| Compound | Space group | Case | measured | Theory | Calculated electronic band gap [eV] |
|---|---|---|---|---|---|
| KSrCO₃F | P6̄m2 | - | optical gap = 6.36 eV (single crystal, UV transmission cut-off wavelength) | GW (G0W0 from PBE) | 6.68 |
| fluorite-type MgF₂ | - | - | MgF2 (P42/mnm): band gap = 12.0 eV | GW (G0W0 from PBE) | 10.29 |
| Sc5AlN6 | C2/m | - | - | HSE06 | 1.19 |
| As2S3 | - | sheet, -1% uniaxial strain in its plane, at right angles to a shortest lattice vector | - | HSE06@PBE | 2.81 |
| CsHfBr₃ | P6₃/mmc | - | - | HSEsol | 0.00 |
| alpha-NaH2N | Fddd | +4.5% uniaxial strain along [001] | - | PBEsol | 1.86 |
| S | P3₁21 | - | S (native sulfur, Fddd): band gap = 2.6 eV (approximate) | HSE06 | 2.74 |
| MgCdHF₃ | Cmcm | +1.5% biaxial strain in the (001) plane, other dimensions held | - | HSE06+D3(BJ) | 5.87 |